{"formula": "rhombohedral perovskite NbKO3", "case": "+2% [11-20] uniaxial strain, lateral dimensions fixed", "xc": "HSE06@PBE", "calculated direct band gap [eV]": 4.969}
{"formula": "rhombohedral ordered Ga0.5Al0.5P0.5As0.5", "sg": "R3m, rhombohedral", "xc": "GGA-PBEsol", "calculated direct band gap [eV]": 1.156}
{"formula": "InSe", "case": "two-dimensional structure, in-plane εxx = εyy = +1%", "xc": "HSE", "calculated direct band gap [eV]": 2.034}
{"formula": "Ga2Sb2S3Te3", "case": "sheet", "xc": "HSEsol", "calculated direct band gap [eV]": 1.140}
{"formula": "rhombohedral Al2GaScLu4O12", "sg": "R3, rhombohedral", "case": "+2.4% strain applied along the [1-100] axis", "xc": "PBE0", "calculated direct band gap [eV]": 6.308}
{"formula": "KSrZrNbO6", "sg": "P4/nmm", "case": "+2.25% biaxial strain in the (001) plane", "xc": "HSE06@PBE", "calculated direct band gap [eV]": 2.959}
{"formula": "Al2O3", "sg": "R-3", "case": "+4.5% shear strain between [1-100] and [0001]", "observed": "unstrained Al2O3 (α, R-3c): band gap = 8.8 eV (300 K)", "xc": "r2SCAN+rVV10", "calculated direct band gap [eV]": 6.584}
{"formula": "rhombohedral ordered K0.5Li0.5TaO3", "sg": "R3, rhombohedral", "xc": "HSE06@PBE", "calculated direct band gap [eV]": 4.437}
{"formula": "monoclinic ordered In0.25Ga0.25Al0.5N", "sg": "Cm, monoclinic", "case": "+1% equibiaxial strain in (001)", "xc": "r²SCAN", "calculated direct band gap [eV]": 2.190}
{"formula": "MoO2Br2", "case": "two-dimensional structure, in-plane εxx = εyy = +0.5%", "xc": "rSCAN", "calculated direct band gap [eV]": 1.724}
{"formula": "trigonal ZrS2", "sg": "P-3m1, trigonal", "xc": "HSE", "calculated direct band gap [eV]": 2.287}
{"formula": "CuAu-ordered GaP0.5As0.5", "case": "+0.5% equibiaxial strain in (001)", "observed": "GaP0.5As0.5 (alloy, F-43m): smallest direct gap = 2.04 eV (polycrystal, 1e+17 carriers per cm³, 300 K, electroreflectance)", "xc": "GGA-PBEsol", "calculated direct band gap [eV]": 0.633}
{"formula": "monoclinic ordered W0.5Mo0.5O3", "sg": "Pm, monoclinic", "case": "+1.5% [100]/[010] shear strain", "xc": "rev-vdW-DF2", "calculated direct band gap [eV]": 2.299}
{"formula": "monoclinic NbScP2Cl2", "sg": "Pm, monoclinic", "case": "in the ScNbP2Br2 lattice", "xc": "LDA", "calculated direct band gap [eV]": 0.913}
{"formula": "ZrHfO4", "sg": "P-4m2", "xc": "GGA-PBEsol", "calculated direct band gap [eV]": 4.295}
{"formula": "cubic RbCl", "sg": "Fm-3m, cubic", "case": "in the KCl lattice", "observed": "unstrained RbCl (rocksalt, Fm-3m): band gap = 8.2 eV (80 K, direct, Γ15(3/2)-Γ1 interband threshold, optical absorption)", "xc": "GGA-PBE", "calculated direct band gap [eV]": 5.300}
{"formula": "AgGaSSe", "sg": "Cc", "observed": "AgGaSSe (alloy, I-42d): band gap = 2.33 eV (nanostructure, UV-vis absorption edge extrapolation)", "xc": "PBEsol0", "calculated direct band gap [eV]": 2.340}
{"formula": "pyrite-type RuS2", "sg": "Pa-3", "observed": "smallest direct gap = 1.85 eV", "xc": "GW (G₀W₀@PBE)", "calculated direct band gap [eV]": 0.736}
{"formula": "trigonal ordered Na0.5Li0.5S", "sg": "P3m1, trigonal", "xc": "HSE06@PBE", "calculated direct band gap [eV]": 2.066}
{"formula": "HfZr2GeO8", "sg": "Imm2", "xc": "GGA-PBE", "calculated direct band gap [eV]": 2.106}
{"formula": "orthorhombic WPb3O5BrCl", "sg": "Cmcm, orthorhombic", "case": "-2% equibiaxial strain in (010)", "xc": "PBEsol0", "calculated direct band gap [eV]": 4.343}
{"formula": "In6TeSSe4", "case": "two-dimensional structure, uniaxial strain of +3.2% in the sheet plane, transverse to the shortest primitive vector", "xc": "PBE+rVV10L", "calculated direct band gap [eV]": 1.257}
{"formula": "GaSbBr6", "case": "sheet, +6% biaxial strain in its plane", "xc": "HSE06@PBE", "calculated direct band gap [eV]": 3.153}
{"formula": "monoclinic MgSnSiGeN4", "sg": "Cm, monoclinic", "case": "-1% equibiaxial strain in (001)", "xc": "r²SCAN", "calculated direct band gap [eV]": 1.959}